Calculated properties

Mg2SiO4 (P-3m1, trigonal), -2.25% uniaxial strain along [1-100], other dimensions held; HSE12s; theoretical direct band gap: 7.226 eV; median optical transition energy E_med: 15.01 eV [experimental value: unstrained Mg2SiO4 (forsterite, Pnma): optical gap 7.5 eV (single crystal, onset of absorption, possibly excitonic, band gap may be higher, optical transmission)]
stannite Cu2ZnSiTe4 (I-42m, tetragonal), +2.4% biaxial strain in the (001) plane; GLLB-SC; theoretical direct band gap: 0.740 eV [experimental value: unstrained Cu2ZnSiTe4 (tetragonal, I-42m): band gap 1.47 eV]
C14H16Cl2N2O6 (P-1, triclinic), at 8 GPa; B1WC; theoretical direct band gap: 2.395 eV
C8H6N2O2Te4 (P-1), +3% biaxial strain in the (010) plane, other dimensions held; rVV10 (remark: doubtful: the gap is so narrow that the bands may be crossed or inverted); theoretical direct band gap: 0.135 eV
PbHg3S2Se2 (Fmm2, orthorhombic); HSE06; theoretical direct band gap: 1.914 eV; harmonic average of the effective mass of holes over crystal directions: 1.104 mₑ
MgBeCd4Se6 (magnesium beryllium cadmium selenide) (P3m1, trigonal); PBEsol; theoretical direct band gap: 0.820 eV
Sr2AlNbO6 (strontium aluminum niobium oxide) (P4/mmm, tetragonal), +2% uniaxial strain along [001], other dimensions held; HSE06; theoretical direct band gap: 2.607 eV; strain energy Es: 3.754 meV/atom; applied uniaxial stress (σ > 0 for tension): 5.157 GPa
Mg2SiTe4 (I-42m); RS-DDH; theoretical direct band gap: 2.940 eV
Cs2KInCl4 (cesium potassium indium chloride) (Cm, monoclinic); SCAN; theoretical direct band gap: 3.375 eV
SnPtO4 (tin platinum oxide) (P2/m, monoclinic); QSGW; theoretical direct band gap: 2.350 eV
stannite Cu2HgSiTe4 (I-42m, tetragonal), at 1 GPa; HSE06; theoretical direct band gap: 0.919 eV
KB2AsO6 (R-3); DD-PBE0; theoretical direct band gap: 7.744 eV
zinc-blende CdSe (F-43m), +2.25% uniaxial strain along [111], other dimensions held; r²SCAN; theoretical direct band gap: 0.936 eV [experimental value: unstrained CdSe (sphalerite, F-43m): band gap 1.7 eV (300 K, direct)]
Ti2WS2Se4 (P3m1); HSE06+D3(BJ); theoretical direct band gap: 1.260 eV
Ba2BiNbO6 (barium bismuth niobium oxide) (I4/m, tetragonal), on the lattice of Ba2TlNbO6; HSE06; theoretical direct band gap: 3.099 eV [experimental value: Ba2BiNbO6 (double perovskite, R-3): smallest direct gap 3.24 eV (film, UV-vis transmission and reflection)]
ordered Al0.8Ga0.2P (I-4, tetragonal), on the lattice of Al4GaAs5; r²SCAN; theoretical direct band gap: 2.532 eV
Nb2MoO8 (niobium molybdenum oxide) (Cmm2, orthorhombic), -1.2% uniaxial strain along [010]; HSE06; theoretical direct band gap: 3.119 eV; strain energy Es: 2.019 meV/atom; applied uniaxial stress (σ > 0 for tension): -3.705 GPa
LiCd2InSe4 (lithium cadmium indium selenide) (I-42m, tetragonal); HSE12s; theoretical direct band gap: 2.225 eV
InSnO3 (P-31m); HSE06; theoretical direct band gap: 2.440 eV; median optical transition energy E_med: 7.732 eV
Cu2CdSiS2Se2 (C2); r²SCAN; theoretical direct band gap: 1.072 eV
Sc3In2N5 (Immm); LDA; theoretical direct band gap: 0.977 eV
AgAlTe2 (I-42d); optPBE-vdW; theoretical direct band gap: 1.017 eV [experimental value: band gap 2.27 eV (chalcopyrite, 300 K)]
Ca2AlNbO6 (calcium aluminum niobium oxide) (Fm-3m, cubic), on the lattice of Sr2AlNbO6; PBEsol; theoretical direct band gap: 2.951 eV
CaIn2O4 (calcium indium oxide) (I4/mmm, tetragonal); SCAN; theoretical direct band gap: 1.305 eV [experimental value: CaIn2O4 (orthorhombic, Pnma): band gap 3.88 eV (powder, diffuse reflectance)]